Crystal & Space group & Case & Theory & Remark & Result & experiment \\
\hline
CdHg$_3$Mg$_4$S$_2$Se$_6$ & Cm, no. 8 & +2% uniaxial strain along [010], other dimensions held & N12-SX & - & theoretical minimum vertical band gap 1.100 eV & - \\
CO2 & P42/mnm & - & GW (G₀W₀@r2SCAN) & - & theoretical minimum vertical band gap 11.21 eV & - \\
AsF$_6$Rh & R-3, no. 148 & - & rSCAN & - & theoretical minimum vertical band gap 1.829 eV & - \\
Na3Mn2BiO6 & C2 & - & HSE & - & theoretical minimum vertical band gap 2.439 eV; maximum spin magnetic moment on a single atom 3.750 Bohr magnetons & - \\
GeInS$_3$ & C2/m, no. 12 & - & evGW0@r2SCAN & - & theoretical minimum vertical band gap 2.365 eV & - \\
AlGa$_5$P$_2$Sb$_4$ & C2, no. 5 & -2.4% biaxial strain in the (001) plane & HSE & - & theoretical minimum vertical band gap 1.237 eV & - \\
MgBeSi2As4 & I-4 & -3% biaxial strain in the (001) plane & MN15 & - & theoretical minimum vertical band gap 3.028 eV; strain energy per atom 14.05 meV atom⁻¹; mean in-plane stress (negative in compression) -3.639 GPa & - \\
C12H4F4At2O2 & P-1 & - & HSE06+D3(BJ) & - & theoretical minimum vertical band gap 1.865 eV; orientationally averaged effective hole mass (harmonic average) 6.295 m₀ & - \\
Al$_4$BaS$_8$Sr & C222, no. 21 & -1% biaxial strain in the (100) plane & HSE & - & theoretical minimum vertical band gap 4.885 eV; strain energy per atom 1.196 meV atom⁻¹; mean in-plane stress (negative in compression) -0.736 GPa & - \\
1T-germanium disulfide & - & - & r2SCAN+D3(BJ) & - & theoretical minimum vertical band gap 1.529 eV & - \\
wurtzite cadmium telluride & - & +4.5% shear strain between [0001] and [11-20] & HSE & - & theoretical minimum vertical band gap 1.474 eV; orientationally averaged effective hole mass (harmonic average) 0.277 m₀; strain energy per atom 2.720 meV atom⁻¹; σ$_{shear}$ 0.544 GPa & CdTe (P63mc): band gap 1.47 eV (film, UV-Vis absorption); unstrained CdTe (zincblende, F-43m): hole mass 0.66 m_e \\
C$_{10}$H$_{14}$O$_4$Pt & P-1, no. 2 & at 2 GPa & HSE06+D3(BJ) & - & theoretical minimum vertical band gap 3.618 eV & - \\
platinum disulfide & R-3m, no. 166 & at 4 GPa & DD-r2SCANH & - & theoretical minimum vertical band gap 1.797 eV & - \\
Hg3Zn2S5 & Cm & on the lattice of Hg3Zn2Se5 & HSE & - & theoretical minimum vertical band gap 0.951 eV & - \\
BiCsKMg$_2$Sb & Aem2, no. 39 & on the lattice of RbKMg2BiSb & evGW0@PBEsol & - & theoretical minimum vertical band gap 1.366 eV & - \\
GeN$_8$Si$_5$ & I-4, no. 82 & - & GGA-PBEsol & - & theoretical minimum vertical band gap 3.779 eV & - \\
lithium cyanide & Cc, no. 9 & at 0.5 GPa & DD-r2SCANH & - & theoretical minimum vertical band gap 9.582 eV & - \\
Cs$_3$I$_2$ORb & Immm, no. 71 & on the lattice of Cs3RbOBr2 & GGA-PBEsol & - & theoretical minimum vertical band gap 0.904 eV & - \\
C$_6$H$_3$Cl$_2$NO$_2$ & P2$_1$/m, no. 11 & at 6 GPa & GW (G₀W₀@r2SCAN) & - & theoretical minimum vertical band gap 4.370 eV & - \\
silver cyanide & R3m, no. 160 & - & GLLB-SC & - & theoretical minimum vertical band gap 6.532 eV & - \\
MgO$_8$S$_2$Sr & R-3, no. 148 & - & DD-r2SCANH & - & theoretical minimum vertical band gap 10.63 eV & - \\
Ag$_2$S$_2$SnTe & Cmc2$_1$, no. 36 & - & GGA-PBEsol & doubtful: the gap is so narrow that the bands may be crossed or inverted & theoretical minimum vertical band gap 0.024 eV & - \\
BiPSr$_2$Zn & Cmc2$_1$, no. 36 & - & HSE & - & theoretical minimum vertical band gap 0.298 eV & - \\
RbPbGeO3F & P-6m2 & on the lattice of CsPbGeO3F & r2SCAN0 & - & theoretical minimum vertical band gap 5.661 eV & - \\
Ag$_3$As$_2$La & P-3m1, no. 164 & - & GW (G₀W₀@HSE06) & - & theoretical minimum vertical band gap 0.203 eV; median photon energy of the optical transitions 2.092 eV & - \\
K2NiF4-type rubidium tetrafluorozincate & I4/mmm, no. 139 & - & HSE & - & theoretical minimum vertical band gap 7.742 eV; orientationally averaged effective hole mass (harmonic average) 1.258 m₀ & - \\
C$_{12}$H$_{14}$N$_4$O$_2$ & P2$_1$/c, no. 14 & at 4.5 GPa & HSE06+D3 & - & theoretical minimum vertical band gap 4.205 eV & - \\
Ge$_5$Si$_3$ & R3m, no. 160 & +3% biaxial strain in the (0001) plane, other dimensions held & HSE & - & theoretical minimum vertical band gap 0.692 eV; strain energy per atom 23.95 meV atom⁻¹; mean in-plane stress (negative in compression) 5.582 GPa & - \\
sodium niobate & P4mm, no. 99 & +3.6% shear strain between [001] and [110] & HSE & - & theoretical minimum vertical band gap 4.390 eV; strain energy per atom 2.174 meV atom⁻¹; σ$_{shear}$ 1.925 GPa & unstrained NaNbO3 (Pbcm): smallest direct gap 4.45 eV (295 K, spectroscopic ellipsometry) \\
F$_6$NS$_2$Sb & C2/m, no. 12 & at 1 GPa & B3LYP & - & theoretical minimum vertical band gap 3.915 eV & - \\
S$_2$Te$_5$Zn$_7$ & R3m, no. 160 & - & HSE & - & theoretical minimum vertical band gap 1.297 eV & - \\
Sb$_2$SnTe$_4$ & R-3m, no. 166 & +1.5% uniaxial strain along [1-100] & evGW0@r2SCAN & doubtful & theoretical minimum vertical band gap 0.359 eV & - \\